First-principles data

| Compound | Space group | System | Functional | Volume [Å^3/atom] | measured |
|---|---|---|---|---|---|
| Au2Bi2PNCl2 | R3m, #160 | external pressure of 1.5 GPa | rVV10 | 24.0 | - |
| CsMgF3 | Pm-3m | - | MACE-MPA-0 (machine-learned potential) | 15.3 | - |
| TiTa | P3m1, #156 | - | EAM (force field) | 17.8 | - |
| Hg3Zn3S5Se | P3m1, #156 | - | PET-OMat-S (machine-learned potential) | 24.0 | - |
| pyrite-type ruthenium diselenide | - | - | GGA-PBE | 18.7 | volume 17.41 Å³/atom (diffraction) |
| ZrGeSi2O8 | C2 | - | GGA-PBE | 17.9 | - |
| greenockite (cadmium monosulfide) | - | uniaxial [0001] strain of +2.4% | PBE+D3 | 25.4 | unstrained CdS (P63mc): volume 25.12 Å³/atom (diffraction) |
| Pb4SSeTe2 | C2/m, #12 | uniaxial [100] strain of -1.5% | LDA | 29.2 | - |